| Compound | Symmetry | Case | Method | Remark | Result | measured |
|---|---|---|---|---|---|---|
| Ga$_{2}$AlAs$_{3}$ | No. 115 | biaxial ε$_{∥}$ = +4.5%, (110) plane | GFN1-xTB (tight binding) | - | average volume per atom 24.1 A^3/atom | - |
| KAg$_{2}$PS$_{4}$ | No. 121 | pressure: 6 GPa | GW (G0W0 from PBE) | - | calculated minimum direct band gap 1.969 eV | - |
| La$_{3}$YFe$_{4}$O$_{12}$ | No. 229 | - | DFT-PBEsol | - | enthalpy of formation -2.45 eV/atom | - |
| W$_{2}$MoN$_{3}$ | No. 146 | - | PET-MAD-S 1.6 (machine-learned potential) | without LO-TO splitting | highest-frequency Γ mode without LO–TO splitting 720 cm-1 | - |
| SnReSe$_{4}$ | No. 156 | pressure: 0.5 GPa | rev-vdW-DF2 | - | a-axis lattice constant 3.683 Å; unit-cell edge length c 11.85 Å; density ρ 7.407 g/cm^3; mean nearest-neighbor separation 2.628 Å; distance from tin to the closest atom in its first coordination shell 2.694 Å; d$_{max}$ from Sn to its first coordination shell 2.700 Å | - |
| InBSbAs | No. 156 | - | DFT-PBEsol | - | DOS within ~0.2 eV of E$_{F}$ 0.407 states/eV per atom; Fermi velocity averaged over the Fermi surface 7.550 10⁵ m/s | - |
| Cu$_{2}$InGaO$_{4}$ | No. 164 | - | DFT-r2SCAN | - | elastic stiffness constant C$_{33}$ 426.5 GPa; elastic stiffness constant C$_{44}$ 22.72 GPa; Poisson's ratio (Voigt–Reuss–Hill average) 0.363; longitudinal sound velocity v$_{l}$ (polycrystalline) 5.831 km/s; polycrystalline shear wave velocity 2.700 km/s; θ$_{D}$ from the mean sound velocity 391.9 K | - |
| CuSnZnO$_{3}$ | No. 99 | - | DFT (LDA) | doubtful: it relaxed to a cell whose proportions differ from the given one's by over 8% | calculated E$_{gap}$ 0.00 eV | - |
| HfTiTaN$_{3}$ | No. 164 | biaxial ε$_{∥}$ = +1.5%, (0001) plane | CHGNet 0.3.0 (machine-learned potential) | - | average volume per atom 10.8 A^3/atom | - |
| SnPtS$_{2}$Se$_{2}$ | No. 6 | - | PBE+D3(BJ) | doubtful: the gap is so narrow that the bands may be inverted | direction-averaged hole mass m$_{h}$ (harmonic mean) 0.304 m_e | - |
| TiBr2 | Fm-3m | - | DFT-PBEsol | - | density ρ 4.981 g/cm^3; mean nearest-neighbor separation 2.822 Å; a-axis lattice constant 6.518 Å; mean distance between the bromine site and the 10 closest atoms 3.084 Å | TiBr2 (CdI2 type, P-3m1): density 4.66 g/cm³ (X-ray diffraction) |
| SnWO$_{5}$ | No. 31 | - | DFT-PBE | - | direction-averaged hole mass m$_{h}$ (harmonic mean) 2.473 m_e | - |
| rock-salt SnSe | No. 225 | uniaxially strained by -1.5% along [001] | DFT-HSE06 | - | calculated minimum direct band gap 0.215 eV | unstrained SnSe (orthorhombic (GeS-type, Pnma)): smallest direct gap 1.07 eV (single crystal, 20 K, photoreflectance) |
| In$_{4}$Ga$_{4}$S$_{3}$Se$_{5}$ | No. 156 | +6.75% shear deformation between [1$\bar{1}$00] and [0001] | r2SCAN+D3(BJ) | doubtful: the cell's symmetry or starting geometry may have kept it from a lower structure | calculated E$_{gap}$ 0.96 eV | - |
| Cs$_{2}$AgFeCl$_{6}$ | No. 123 | - | DFT-PBEsol | - | calculated E$_{gap}$ 0.00 eV | Cs2AgFeCl6 (Fm-3m): band gap 1.55 eV |
| Pt4SiGe3 | Pm | - | DFT-PBEsol | - | DOS within ~0.2 eV of E$_{F}$ 0.254 states/eV per atom | - |